B9C2N9 (space group R3m) by hybrid DFT (HSE06) -> calculated min. direct gap 4.76 eV
BeAl2SiS6 (space group Cmc21) by HSE06+D3 -> calculated min. direct gap 2.84 eV, calculated density 2.72 g/cm3, signed distance to the hull of all other phases (positive above) 179 meV per atom
CdSbAs (space group Pna21) by hybrid DFT (HSE06) -> calculated min. direct gap 1.24 eV
Cd5SeS4 (space group R3m) by r2SCAN+rVV10 -> calculated min. direct gap 1.16 eV
HgMo2Te4 (space group P-3m1) by hybrid DFT (HSE06) -> calculated min. direct gap 1.50 eV
HfGeTe4 (space group P21/m), spin-restricted by rev-vdW-DF2 -> calculated min. direct gap 0.61 eV
Na6Pd3TeS5 (space group Cm) by hybrid DFT (HSE06) -> calculated min. direct gap 1.84 eV
Lu2PtB3C3Bi (space group R3) by hybrid DFT (HSE06) -> calculated min. direct gap 0.32 eV
Rb2WO2F4 (space group P-1) by hybrid DFT (HSE06) -> calculated min. direct gap 5.84 eV, calculated band-gap energy (incl. SOC) 5.77 eV
KMn2HTe2 (space group Pmmn) by hybrid DFT (HSE06) -> calculated min. direct gap 2.73 eV
MoB2S4 (space group P-6m2) by hybrid DFT (HSE06) -> calculated min. direct gap 2.52 eV
Tl2HgS2 (space group I4/mmm) by hybrid DFT (HSE06) -> calculated min. direct gap 0.82 eV
RaIn4Se7 (space group C2/c) by hybrid DFT (HSE06) -> calculated min. direct gap 1.52 eV
KYF4 (space group P4/mmm) by DFT (r2SCAN) -> calculated min. direct gap 7.73 eV
ordered Ga0.2Al0.8P (space group Cmc21) by hybrid DFT (HSE06) -> calculated min. direct gap 2.89 eV, calculated band-gap energy (incl. SOC) 2.51 eV
fluorite CdF2 (space group Fm-3m) by hybrid DFT (HSE06) -> calculated min. direct gap 5.80 eV; vs experiment: smallest direct gap = 8.7 eV
Sc3PS3 (space group Pm-3m) by hybrid DFT (HSE06) -> calculated min. direct gap 0.48 eV
Mn2W3O8 (space group P63mc) by r2SCAN+U -> calculated min. direct gap 2.43 eV
MgTeSe (space group Pmn21) by hybrid DFT (HSE06) -> calculated min. direct gap 1.23 eV
Cu3Au3Nb2Se8 (space group R3m) by hybrid DFT (HSE06) -> calculated min. direct gap 1.87 eV
NdWN3 (space group Pna21) by HSEsol (remark: 4f levels left out) -> calculated min. direct gap 1.71 eV, calculated band-gap energy (incl. SOC) 1.70 eV
Cs2Tl8LuAl9Ge10O40 (space group P-4) by hybrid DFT (HSE06) -> calculated min. direct gap 4.77 eV, calculated density 4.55 g/cm3, signed distance to the hull of all other phases (positive above) 19 meV per atom
Pb2TeI2 (space group R-3m) by hybrid DFT (HSE06) -> calculated min. direct gap 2.00 eV
CsHgSb (space group Cmcm) by hybrid DFT (HSE06) -> calculated min. direct gap 1.36 eV, calculated band-gap energy (incl. SOC) 0.88 eV
BaWO4 (barium tungstate) (space group I41/amd) by hybrid DFT (HSE06) -> calculated min. direct gap 6.12 eV
MgWMoN4 (space group P2/m) by hybrid DFT (HSE06) -> calculated min. direct gap 2.25 eV
Cs7CuPb8 (space group Pa-3) by hybrid DFT (HSE06) -> calculated min. direct gap 0.96 eV, calculated band-gap energy (incl. SOC) 0.72 eV
C3F (space group R-3m) by hybrid DFT (HSE06) -> calculated min. direct gap 5.86 eV
Mg5ZrTa2N8 (space group P1) by hybrid DFT (HSE06) -> calculated min. direct gap 2.90 eV
SrB2O4 (strontium metaborate) (space group Pbcn) by hybrid DFT (HSE06) -> calculated min. direct gap 6.94 eV
GaBP2 (space group I-42d) by hybrid DFT (HSE06) -> calculated min. direct gap 1.77 eV
Ga4Al4P6S3 (space group Cmc21) by r2SCANh -> calculated min. direct gap 3.10 eV, calculated density 3.11 g/cm3